Computed values

Formula  Symmetry  Case  Theory  Remark  Result  expt.
CdAlPSe  R3m  -  PBEsol  -  elastic Debye temperature 296.0 K  -
Li2AuI  Fm-3m  -  SCAN+rVV10  -  energy of formation -0.7 eV/atom  -
VRhZn  P4/nmm  (001) biaxial strain, ε$_{∥}$ = -3%, ε$_{⊥}$ = 0  PBEsol  doubtful: the average over energy may be far from the value at the Fermi level itself, and can even change the other way  density of states within about 0.2 eV of the Fermi level 0.583 states/eV per atom  -
zinc-blende GaN  F$\bar{4}$3m  under 3 GPa pressure  GFN1-xTB (tight binding)  -  volume 13 Å³/atom  GaN (P63mc) at ambient pressure: volume 11.52 Å³/atom (diffraction)
Ta$_{3}$InB  Pm$\bar{3}$m  -  optB88-vdW  -  volume 17 Å³/atom  -
Mg3CdO4  P-6m2  -  HSE06  -  calculated band gap 3.2 eV  -
CdBeZn$_{2}$S$_{4}$  R3m  at the lattice parameters of MgBeZn$_{2}$S$_{4}$  r2SCAN  -  mean distance to the nearest neighbour 2.244 Å; mean distance from the Cd site to its 4 nearest neighbours 2.464 Å  -
Zr$_{2}$CoIr$_{3}$In$_{2}$  C222  +1% (010) biaxial strain  LDA  -  calculated band gap 0.0 eV  -
InGaAsSb  Pmm2  -4.5% uniaxial strain parallel to [100]  LDA  -  energy relative to the unstrained cell 13.28 meV/atom; uniaxial stress, positive in tension -3.452 GPa  -
BaNi$_{3}$  R$\bar{3}$m  +2% uniaxial strain parallel to [0001]  WC  -  density of states within about 0.2 eV of the Fermi level 0.988 states/eV per atom; mean Fermi velocity 2.648 10⁵ m/s  -
TaTiNbAu  P4mm  -  r2SCAN  -  volume 17 Å³/atom  -
Cs2Pd2PtSe4  Fmmm  -0.75% biaxial strain in the (010) plane  MACE-MPA-0 (machine-learned potential)  -  volume 30 Å³/atom  -
TaAgAl  Imma  -  PBEsol  -  density of states within about 0.2 eV of the Fermi level 0.504 states/eV per atom; shear modulus (Hill average) 90.97 GPa; Young's modulus (Hill average) 231.6 GPa; Poisson's ratio (Hill average) 0.273; longitudinal speed of sound in a polycrystal 5.168 km/s; transverse speed of sound in a polycrystal 2.888 km/s  -
Li2Ba2ZrS5  C2/m  -0.5% biaxial strain in the (001) plane  WC  -  volume 23 Å³/atom  -
Li2CdGeSe2Te2  Fmm2  +1% biaxial strain in the (010) plane  HSE06  -  volume 28 Å³/atom  -
In$_{2}$Al$_{3}$AsP$_{4}$  R3m  -  r2SCAN  -  hole mass (harmonic mean over directions) 0.303 m_e  -